Task: estimate the PBEsol result for sodium azide [R-3m] (-0.8% (0001) biaxial strain).
Answer: average volume per atom 14 Å³/atom

Q: What does PET-OMAD-S (machine-learned potential) give for C4HfNb2Ta [I-4m2]?
A: The average volume per atom is 11 Å³/atom.

Task: estimate the PBEsol result for zinc-blende indium(III) phosphide.
Answer: cell length a 5.879 Å, mass per unit volume 4.766 g/cm^3, average nearest-neighbour interatomic distance 2.546 Å, minimum first-shell distance around P 2.546 Å and largest P–ligand distance in the first coordination shell 2.546 Å
In the lab, it shows a = 5.86 Å (zinc blende, powder XRD) and a density of 4.79 g/cm³ (cubic).

Q: What does LDA give for B6Hf2V [R-3m]?
A: The DOS within ~0.4 eV of E_F is 0.248 states/eV per atom, the G_H is 244.9 GPa, the Young's modulus (Voigt–Reuss–Hill average) is 569.1 GPa, the maximum phonon frequency at Γ (simulation cell) is 884.4 cm^-1, the ΔH_mix relative to HfB2 (P6/mmm) and VB2 (P6/mmm) is 74.11 meV atom⁻¹ and the Poisson's ratio (Voigt–Reuss–Hill average) is 0.162.

Task: estimate the PBEsol result for Ba4OSe3 [Pm-3m].
Answer: average volume per atom 32 Å³/atom

Task: estimate the PET-OMat-S (machine-learned potential) result for WMoAgAl5 [P4/mmm] (remark: without LO-TO splitting).
Answer: highest optical phonon frequency at Γ 342 cm^-1

Task: estimate the LDA result for Ag2MgSc [Fm-3m].
Answer: average volume per atom 18 Å³/atom

Task: estimate the r2SCAN result for MoN2Ti [Imm2] (-2.4% (001) biaxial strain).
Answer: cell length a 2.734 Å, b-axis lattice constant 2.744 Å, cell parameter along the c axis 10.08 Å, mass per unit volume 7.543 g/cm^3, average nearest-neighbour interatomic distance 2.115 Å and minimum first-shell distance around Ti 2.100 Å

Q: What does PBE give for RbKTe [F-43m]?
A: The average volume per atom is 50 Å³/atom.

Q: What does PBEsol give for hexagonal rhenium diboride (P = 16 GPa)?
A: The phonon resistivity ρ_ph perpendicular to c at T = 300 K is 10.21 uOhm cm, the c-axis ρ_e-ph at 300 K is 2.366 uOhm cm, the electron-phonon coupling constant λ is 0.208 and the mean free path l_e of conduction electrons at 300 K is 20.81 nm.

Q: What does r2SCAN give for alpha-germanium monotelluride [R3m] (+3% (11-20) biaxial strain)?
A: The average volume per atom is 29 Å³/atom.
Measurements on unstrained GeTe (Fm-3m) find a volume of 26.81 Å³/atom (diffraction).

Task: estimate the HSE06@PBE result for fluorite CdF2 [Fm-3m] (+0.8% biaxial strain in the (001) plane).
Answer: calculated band-gap energy 5.1 eV
In experiments on unstrained CdF2 (Fm-3m), the band gap is 8.0 eV (approximate).

Q: What does r2SCAN give for antifluorite Be2B [Fm-3m]?
A: The DOS within ~0.2 eV of E_F is 0.236 states/eV per atom and the avg. Fermi velocity v_F is 10.21 10⁵ m/s.

Q: What does PBEsol give for FeSSe [P2_12_12] ((2,2) superlattice)?
A: The mass per unit volume is 6.365 g/cm^3, the average nearest-neighbour interatomic distance is 2.236 Å, the cell length a is 4.566 Å, the b-axis lattice constant is 5.531 Å, the cell parameter along the c axis is 6.895 Å and the average distance from Se to its 4 nearest neighbors is 2.350 Å.

Task: estimate the PBEsol result for wurtzite aluminium nitride [P6_3mc] (uniaxially strained by +3% along [1-100]).
Answer: cell length a 3.178 Å, cell parameter along the c axis 4.948 Å, mass per unit volume 3.207 g/cm^3, average nearest-neighbour interatomic distance 1.900 Å, minimum first-shell distance around Al 1.900 Å and largest Al–ligand distance in the first coordination shell 1.913 Å
In the lab, unstrained AlN (2H, P63mc) shows a density of 3.26 g/cm³. In the lab, unstrained AlN (wurtzite, P63mc) shows a = 3.11, c = 4.98 Å (300 K).

Q: What does PBEsol give for Ag2IrRh [P3m1]?
A: The intrinsic resistivity at 300 K is 13 uOhm cm.